DFT results

ordered Cs0.5Na2Li0.5Bi [P3m1] by r2SCAN => cell parameter a 5.385 Å, c-axis lattice parameter 11.35 Å, density 3.785 g/cc, mean NN distance 3.184 Å
ordered TiI2.5Br0.5 [Amm2], biaxially strained by +1% in the (001) plane by HSE06+D3 => cell parameter a 6.405 Å, lattice constant b 12.90 Å, c-axis lattice parameter 7.146 Å, density 4.555 g/cc, mean NN distance 2.686 Å, shortest Br–X distance (X in the first shell) 2.516 Å
La4PdAg3 [Pmm2], biaxially strained by +0.75% in the (001) plane by r2SCAN => cell parameter a 4.070 Å, lattice constant b 4.930 Å, c-axis lattice parameter 11.22 Å, density 7.269 g/cc, mean NN distance 3.059 Å, shortest La–X distance (X in the first shell) 3.012 Å
C18H10Cl2O2S2 [P-1], pressure: 2 GPa by HSE06+D3 => cell parameter a 3.698 Å, lattice constant b 8.556 Å, c-axis lattice parameter 11.00 Å, density 1.887 g/cc, mean NN distance 1.262 Å, shortest O–X distance (X in the first shell) 1.224 Å [experiment: C18H10Cl2O2S2 (P-1): a = 3.861, b = 8.825, c = 11.232 Å (single crystal, 130 K, single-crystal X-ray diffraction, on the paper's own axes)]
Na2SO4 [Cmcm] by PBEsol => cell parameter a 5.619 Å, lattice constant b 8.941 Å, c-axis lattice parameter 6.951 Å, density 2.701 g/cc, mean NN distance 1.727 Å [experiment: a = 5.627, b = 8.966, c = 6.974 Å (diffraction, on the paper's own axes), density 2.697 g/cm³ (III, 298 K)]
WMo2Te6 [C2/m] by r2SCAN+rVV10 => cell parameter a 14.66 Å, lattice constant b 3.514 Å, c-axis lattice parameter 10.72 Å, density 8.148 g/cc, mean NN distance 2.679 Å, angle between the a and c axes of the conventional cell 122.6 degrees
LaYNi4Ga2 [P-6m2], biaxially strained by +1.2% in the (0001) plane by r2SCAN => cell parameter a 4.188 Å, c-axis lattice parameter 9.191 Å, density 7.160 g/cc, mean NN distance 2.531 Å, shortest La–X distance (X in the first shell) 2.828 Å, first-shell La bond distance (max.) 3.423 Å
ordered Ge2.5Si0.5C2 [R3m] by r2SCAN+rVV10 => cell parameter a 2.900 Å, c-axis lattice parameter 56.24 Å, density 5.341 g/cc, mean NN distance 2.013 Å
MnGe4S5 [I4], spins ferromagnetic by PBEsol => cell parameter a 8.366 Å, c-axis lattice parameter 5.310 Å, density 4.519 g/cc, mean NN distance 2.548 Å
B7N3P3As [Imm2] by HSE06 => cell parameter a 2.958 Å, lattice constant b 2.965 Å, c-axis lattice parameter 29.30 Å, density 3.691 g/cc, mean NN distance 1.783 Å, shortest P–X distance (X in the first shell) 1.874 Å
NbRu3O8 [C2/m], pressure: 10 GPa by r2SCAN => cell parameter a 9.066 Å, lattice constant b 6.077 Å, c-axis lattice parameter 4.564 Å, density 6.923 g/cc, mean NN distance 1.941 Å, shortest Nb–X distance (X in the first shell) 1.957 Å
Li4Zn3 [I4/mmm] by r2SCAN => cell parameter a 3.005 Å, c-axis lattice parameter 23.77 Å, density 3.465 g/cc, mean NN distance 2.653 Å, shortest distance between zinc and a neighbouring atom 2.623 Å
LaMnNP [P4/nmm], FM state by PBEsol => cell parameter a 3.766 Å, c-axis lattice parameter 8.177 Å, density 6.839 g/cc, mean NN distance 2.047 Å
Sc2N [P63mc] by r2SCAN => cell parameter a 3.233 Å, c-axis lattice parameter 10.71 Å, density 3.560 g/cc, mean NN distance 2.225 Å
niobium carbide [P-6m2], uniaxial [0001] strain of -0.8% by r2SCAN => cell parameter a 3.064 Å, c-axis lattice parameter 2.840 Å, density 7.545 g/cc, mean NN distance 2.268 Å, shortest C–X distance (X in the first shell) 2.268 Å, first-shell C bond distance (max.) 2.268 Å [experiment: unstrained NbC (cubic, Fm-3m): density 7.82 g/cm³ (theoretical (fully dense))]
K2SiAsP [Ima2], uniaxial [001] strain of -1.6% by HSE06 => cell parameter a 6.242 Å, lattice constant b 13.23 Å, c-axis lattice parameter 6.867 Å, density 2.486 g/cc, mean NN distance 2.727 Å, shortest As–X distance (X in the first shell) 2.371 Å
ordered GeSe0.25Te0.75 [Pm], pressure: 4 GPa by HSE06 => cell parameter a 4.142 Å, lattice constant b 8.082 Å, c-axis lattice parameter 5.806 Å, density 6.431 g/cc, mean NN distance 2.693 Å, shortest Ge–X distance (X in the first shell) 2.590 Å
MnCu4Hg5 [P4/mmm], biaxially strained by +2.4% in the (001) plane by r2SCAN => cell parameter a 3.215 Å, c-axis lattice parameter 16.27 Å, density 12.95 g/cc, mean NN distance 2.783 Å, shortest Hg–X distance (X in the first shell) 2.765 Å, first-shell Hg bond distance (max.) 3.567 Å
Zr2RuGe2 [P4/mbm], +1% uniaxial strain along [110] by r2SCAN => cell parameter a 6.502 Å, c-axis lattice parameter 4.153 Å, density 8.113 g/cc, mean NN distance 2.593 Å, shortest Zr–X distance (X in the first shell) 2.706 Å, first-shell Zr bond distance (max.) 3.410 Å
Hf2TiSe6 [C2/m] by HSE06+D3 => cell parameter a 14.09 Å, lattice constant b 3.676 Å, c-axis lattice parameter 8.942 Å, density 6.623 g/cc, mean NN distance 2.598 Å, angle between the a and c axes of the conventional cell 107.9 degrees
Ti2Ir2CoCuAl2 [P-4m2], spins parallel by PBEsol => cell parameter a 4.235 Å, c-axis lattice parameter 6.007 Å, density 10.12 g/cc, mean NN distance 2.588 Å
Ge6Si5C3 [Cm], pressure: 4 GPa by r2SCAN => cell parameter a 25.43 Å, lattice constant b 3.543 Å, c-axis lattice parameter 5.100 Å, density 4.511 g/cc, mean NN distance 2.049 Å, shortest Si–X distance (X in the first shell) 1.895 Å
C6H22Br4N2Sn [P-1] by r2SCAN+D3(BJ) => cell parameter a 6.769 Å, lattice constant b 7.522 Å, c-axis lattice parameter 8.354 Å, density 2.341 g/cc, mean NN distance 1.248 Å, shortest N–X distance (X in the first shell) 1.034 Å
AgInSn [C2/m], uniaxial [001] strain of -1% by r2SCAN => cell parameter a 7.901 Å, lattice constant b 4.559 Å, c-axis lattice parameter 8.618 Å, density 7.633 g/cc, mean NN distance 2.834 Å, shortest Ag–X distance (X in the first shell) 2.804 Å